First-principles data

* Sn<sub>4</sub>Ru<sub>6</sub>Pd (space group P3m1): AM05+SOC net moment 0.01 μB per atom
* MnCa<sub>2</sub>I<sub>6</sub> (space group R-3): r²SCAN+rVV10 net moment 0.56 μB per atom
* MnMoIr6 (space group P-6m2), spins up-up-down: PBEsol net moment 0.12 μB per atom
* SnV<sub>2</sub>O<sub>6</sub> (space group P-31m), ferromagnetic (11-20) planes stacked antiferromagnetically: LDA net moment 0.00 μB per atom
* ScHfIrCo (space group F-43m), -1% biaxial strain in the (110) plane: vdW-DF net moment 0.19 μB per atom
* Co4AgRu5 (space group P4/mmm), on the lattice of Co4AgAl5: rev-vdW-DF2 net moment 0.50 μB per atom
* TaTiRuO<sub>6</sub> (space group P4<sub>2</sub>nm): HSE06 net moment 0.11 μB per atom
* Mn6PtPd (space group Fm-3m): WC net moment 0.37 μB per atom
* CsK2MnSe4 (space group I-42m): optB86b-vdW+U+SOC net moment 0.25 μB per atom
* Nb<sub>2</sub>CoLaO<sub>7</sub>Br (space group P4/mmm), (001)-plane biaxial strain: +0.75%: TASK net moment 0.25 μB per atom
* Ni<sub>3</sub>Pt<sub>2</sub>Fe<sub>3</sub> (space group P-4m2): WC net moment 1.41 μB per atom
* SnZn<sub>2</sub>Ir<sub>4</sub>Fe (space group P4/mmm): r2SCAN net moment 0.56 μB per atom
* Ni<sub>5</sub>Fe<sub>3</sub> (space group R-3m), (0001)-plane biaxial strain: -1.6%: r2SCAN net moment 1.48 μB per atom
* Co2Al3Ni3 (space group Pm), on the lattice of Co2Pd3Ni3: PBEsol net moment 0.28 μB per atom
* RuLiO<sub>3</sub> (space group P2<sub>1</sub>/c): PBEsol (remark: doubtful) net moment 0.00 μB per atom
* RhNiCsCl<sub>6</sub> (space group P-31m), +4.5% shear deformation between [11-20] and [1-100]: LDA net moment 0.22 μB per atom
* Pd<sub>2</sub>Co<sub>5</sub> (space group C2/m): r2SCAN net moment 1.42 μB per atom
* TiIn3C3 (space group P63/mmc), on the lattice of ScIn3C3: HISS net moment 0.14 μB per atom
* Fe<sub>4</sub>ZrHf (space group P-3m1): HISS net moment 1.33 μB per atom
* MnCo2Al (space group Fm-3m): v2-sregTM net moment 1.00 μB per atom [experiment: saturation moment per atom = 0.99 μB (polycrystal, 5 K, SQUID magnetometry)]
* samarium disulfide (SmS<sub>2</sub>) (space group P4/nmm): HSE06+D3(BJ) net moment 1.68 μB per atom
* Zn<sub>2</sub>Cu<sub>4</sub>MnMg (space group P4/mmm), (100)-plane biaxial strain: +1.5%: r2SCAN net moment 0.00 μB per atom
* PtMn<sub>3</sub> (space group Pm-3n): r2SCAN (remark: not the ground state) net moment 1.83 μB per atom
* bismuth nickelate (BiNiO<sub>3</sub>) (space group R3m): LDA net moment 0.00 μB per atom
* MnLa<sub>2</sub>BaS<sub>5</sub> (space group I4/mcm), FM ordering: PBE0 net moment 0.56 μB per atom
* K2Ni2O3 (space group P43212): r2SCAN net moment 0.00 μB per atom
* Ba3FeSn2O9 (space group P-3m1), at 10 GPa: PBEsol net moment 0.27 μB per atom
* Pd<sub>2</sub>Co (space group Immm): LDA net moment 0.86 μB per atom
* CrPt4Ni3 (space group I4/mmm), -3.6% uniaxial strain along [001]: r2SCAN net moment 0.81 μB per atom
* Ni<sub>3</sub>Pd (space group Imm2), FM ordering: r2SCAN net moment 0.66 μB per atom [experiment: Ni0.75Pd0.25 (alloy, Fm-3m): saturation moment per atom = 0.59 μB]
* VBaAs<sub>2</sub>O<sub>8</sub> (space group C2/m), at 10 GPa: HSE06 net moment 0.08 μB per atom
* Al<sub>2</sub>Co<sub>4</sub>MoTa (space group P4/mmm), (001)-plane biaxial strain: -1.5%: r²SCAN+SOC net moment 0.62 μB per atom